## monoclinic C$_4$H$_4$O$_2$ (P2$_1$)
r2SCAN+D3(BJ)-ATM results
cell volume per atom: 9.9 Å3/atom
measured: volume = 10.67 Å³/atom (226 K, diffraction)

## orthorhombic PbCd$_2$STe$_2$ (Imm2)
GW (G₀W₀@r2SCAN) results
calculated direct band gap: 1.995 eV

## tetragonal ordered InP$_{0.4}$As$_{0.6}$ (I$\bar{4}$m2)
SOGGA11 results
ΔH$_f$: -0.17 eV/atom

## tetragonal Rh$_3$Ni$_3$Ru$_2$Al$_8$ (P4/mmm)
PET-OMat-S (machine-learned potential) results
remark: without LO-TO splitting
top zone-centre optical mode: 382 cm⁻¹